Computed values

- PtCu$_6$Zn [P4/mmm, tetragonal]: GGA-PBEsol lowest zone-center optical phonon frequency (negative if imaginary) 98.05 cm-1, phonon-limited basal-plane resistivity at 300 K 5.144 uOhm cm, phonon resistivity ρ$_{ph}$ parallel to c at T = 300 K 4.225 uOhm cm, electron-phonon coupling strength λ 0.150, electron mean free path λ (300 K) 24.14 nm
- SiO2 [P21/c], -1.6% biaxial strain in the (001) plane: PET-OMAD-S (machine-learned potential) elastic strain energy 0.838 meV per atom, half-trace of the in-plane stress tensor (compression negative) -0.555 GPa
- Pd$_5$In$_7$ [I4mm, tetragonal]: vdW-DF DOS within ~0.4 eV of E$_F$ 0.367 states/eV per atom
- Cr$_7$Ir [I4/mmm, tetragonal]: mBEEF (remark: doubtful) formation enthalpy 0.00 eV/atom
- CdSnPSb [I2$_1$2$_1$2$_1$, orthorhombic]: HSE06 computed electronic band gap 0.33 eV
- ordered Sn$_{0.5}$Si$_{0.125}$Ge$_{0.375}$ [Cm, monoclinic], -0.5% [001] uniaxial strain: r2SCAN+rVV10 elastic strain energy 0.202 meV per atom, stress along the uniaxial loading direction (positive for tension) -0.448 GPa
- SnSi$_5$C$_6$ [P31m, trigonal]: LDA m$_e$* 0.37 mₑ
- Ta3Sn [Pm-3n]: r2SCAN+SOC DOS within ~0.2 eV of E$_F$ 1.151 states/eV per atom
- NiAg$_5$ [Cmmm, orthorhombic]: r²SCAN longest center-to-vertex distance in the Ag coordination polyhedron 2.936 angstrom
- CdSc$_3$N [Pm$\bar{3}$m, cubic]: HSE06 formation enthalpy -1.10 eV/atom
- In$_2$Te [Cmcm, orthorhombic]: PET-OMat-S (machine-learned potential) V/N 32.2 Å3/atom
- Al$_2$Se$_5$ [I4/m, tetragonal], +1% equibiaxial strain in (001), other strain components zero: r²SCAN (remark: without LO-TO splitting) top zone-centre optical mode 415 cm-1
- Sn$_2$F$_3$Cl [Cmcm, orthorhombic]: HSE06 computed direct band gap 4.042 eV
- Z-phase TaCrN [P4/nmm, tetragonal]: mBEEF V/N 10.8 Å3/atom
- CsRbHOBr [Cm, monoclinic]: GGA-PBEsol (remark: without LO-TO splitting) top zone-centre optical mode 3652 cm-1
- FrNS$_3$ [R3m, rhombohedral]: PET-MAD-S 1.6 (machine-learned potential) lowest zone-center optical phonon frequency (negative if imaginary) 72.97 cm-1
- BiTeBr [P2$_1$/m, monoclinic]: rVV10 lowest zone-center optical phonon frequency (negative if imaginary) 26.77 cm-1
- Mg$_6$Ti$_2$NbPb$_3$ [C2/m, monoclinic]: optB86b-vdW DOS within ~0.4 eV of E$_F$ 0.713 states/eV per atom
- Hf3TiC2N2 [P4/mmm]: r²SCAN bulk resistivity at room temperature 20.1 uOhm cm
- SrSn$_3$Te$_3$Se [Amm2, orthorhombic]: HISS computed direct band gap 0.622 eV, hole eff. mass (directional harmonic avg.) 0.080 mₑ
- GaAl5P3Bi3 [Pmm2]: mTASK hole eff. mass (directional harmonic avg.) 0.210 mₑ
- TiZr$_2$S$_2$Se$_4$ [C2/m, monoclinic], +2.25% equibiaxial strain in (010), other strain components zero: rVV10 average nearest-neighbour interatomic distance 2.602 angstrom, minimum first-shell distance around Zr 2.575 angstrom, longest center-to-vertex distance in the Zr coordination polyhedron 2.728 angstrom
- KTlTeSe4 [Cm]: r2SCAN+SOC m$_e$* 0.29 mₑ
- Zr$_3$BN [R$\bar{3}$, rhombohedral], cell parameters taken from Zr$_3$CN: BLYP computed electronic band gap 0.00 eV
- MgZnGeO$_4$ [Imma, orthorhombic]: HSE06 computed electronic band gap 4.04 eV
- NbAu2 [P6/mmm], at 4 GPa: GGA-PBEsol V/N 16.5 Å3/atom; vs observed: NbAu2 (P6/mmm) at ambient pressure: volume 16.69 Å³/atom (diffraction)
- BeAl2SiN4 [I-42m]: r²SCAN (remark: doubtful) hole eff. mass (directional harmonic avg.) 0.725 mₑ
- Ruddlesden-Popper Ba2ZrO4 [I4/mmm], -3% biaxial strain in the (001) plane: r²SCAN ε$_s$ 27.4
- Pt2MgGa [P4/mmm]: AM05 (remark: doubtful: it includes the strain energy of another functional's geometry) formation enthalpy -0.68 eV/atom
- IrNiSi4 [P4/mmm]: LDA DOS within ~0.2 eV of E$_F$ 0.196 states/eV per atom
- MgAgAl$_4$ [C2/m, monoclinic], +2.4% equibiaxial strain in (001), other strain components zero: HSE06 computed electronic band gap 0.00 eV
- Au3In [Pmmn], at 3 GPa: PET-OMAD-S (machine-learned potential) lowest zone-center optical phonon frequency (negative if imaginary) 39.00 cm-1